Computed values

Crystal	Space group	System	Method	Remark	Computed energy gap [eV]	measured
orthorhombic AsGeSe	Pnna	(001) in-plane biaxial strain of +3%	DD-PBE0	-	1.66	-
SrMn2Bi2	I4/mmm	at 0.5 GPa	PBEsol	-	0.00	-
hexagonal SiZn₃	P6₃/mmc	-	HSE12s	-	0.00	-
tetragonal Ta₃Tl	P4/mmm	under 3 GPa	HSE06	-	0.00	-
tetragonal Ag₂SiSn	P4/mmm	in the unit cell of Ag₂GaSn	PBEsol	-	0.00	-
Pb3ZnSe2Te2	R3m	-	GW (G0W0 from r2SCAN)	-	0.52	-
YO	P63/mmc	-	LAK	-	0.00	-
tetragonal P₂ScTa	P4/mmm	-	HSE06	-	0.00	-
TaNb4	I4/mmm	-	r²SCAN	-	0.00	-
orthorhombic CoCu₂Ni₃Sn₂	Fmmm	under 1.5 GPa	PBEsol	-	0.00	-
monoclinic AgMg₂Pd₂Sn	C2/m	-	BEEF-vdW	-	0.00	-
cubic CrMoV₂	F4̄3m	(001) in-plane biaxial strain of +1.5%	HSE12s	-	0.00	-
monoclinic Be₄STe₃	Pm	-	LDA	-	2.09	-
tetragonal NbO₈ScZr₂	I4̄	-	r2SCANh	-	4.59	-
monoclinic Re₅S₆Se₄	Cm	-	HSE06+D3(BJ)	-	0.00	-
ScGeSe3	R-3	-	evGW@r2SCAN	-	2.71	-
tetragonal AlMo₂W	P4/mmm	in the unit cell of Ti₂WAl	r²SCAN	-	0.00	-
orthorhombic scandium digermanide	Cmcm	biaxially strained by +2% in the (001) plane, cell otherwise fixed	HSE12s	-	0.00	unstrained ScGe2 (Cmcm): band gap = 0 eV (a metal, no gap)
8H-silicon carbide	-	-	r2SCAN+D3(BJ)-ATM	-	2.13	band gap = 2.86 eV (8H, indirect, exciton gap)
orthorhombic CMoN₂Nb₂	Amm2	-	LDA	-	0.00	-
rhombohedral gallium nitride	R3m	-	HSE06	-	3.12	GaN (phase not stated): band gap = 3.5 eV (300 K, direct, approximate)
LiBaBi	P63/mmc	-	evGW0@r2SCAN	-	1.25	-
hexagonal GaPtV	P6₃/mmc	-	optB88-vdW	not the ground state; doubtful	0.00	-
Li2AgBiCl6	R3	-	PBEsol+D3(BJ)	-	2.78	-
tetragonal In₂SiTe₄Zn	I4̄2m	-	PBEsol	-	0.00	-
hexagonal PSbZr₂	P6₃/mmc	-	HSE06	-	0.00	-
tetragonal Ge₁₃Si	I4̄m2	-	LDA	doubtful: the gap is so narrow that the bands may be crossed or inverted	0.12	-
orthorhombic Al₃GaN₃P	Amm2	-1.5% axial strain along [010] at fixed cross-section	HSE06	-	0.48	-
Zr3PtRh2Zn3	P-62m	on the lattice of Zr3PtNi2Zn3	TM	-	0.00	-
orthorhombic Ni₂Ti	Cmcm	-	HISS	doubtful	0.00	-
trigonal GeSSc₄Te₆	P3̄m1	-	rVV10	-	0.17	-
monoclinic AlInSe₃	Cc	-	B1WC	-	2.15	-